1. MgSiAs₂ (magnesium silicon arsenide) (R3̄m), ε_biax = +1% in the (0001) plane: rSCAN volume 19.0 Å³/atom
2. SnSeTe (P6₃mc), at a pressure of 1 GPa: vdW-DF-C09 volume 27.8 Å³/atom
3. delta-AuSn (P6₃/mmc): CHGNet 0.3.0 (machine-learned potential) volume 24.0 Å³/atom [experiment: volume 22.35 Å³/atom (diffraction)]
4. tetragonal tungsten monoboride, [110] axis strained uniaxially by -1%: SevenNet-0 (machine-learned potential) volume 10.5 Å³/atom [experiment: unstrained WB (I41/amd): volume 10.27 Å³/atom (diffraction)]
5. TiSn₃S₇Se (P3m1): rev-vdW-DF2 volume 22.6 Å³/atom
6. Fe₂C (diiron carbide) (Pnnm), ε_biax = -1.5% in the (100) plane: SevenNet-l3i5 (machine-learned potential) volume 9.4 Å³/atom
7. hexagonal diamond elemental silicon: rSCAN volume 20.1 Å³/atom [experiment: Si (Fd-3m): volume 20.02 Å³/atom (300 K, diffraction)]
8. palmierite-type strontium orthovanadate, [0001] axis strained uniaxially by -1.2%: DFT (PBEsol) volume 13.8 Å³/atom [experiment: unstrained Sr3V2O8 (R-3m): volume 14.10 Å³/atom (diffraction)]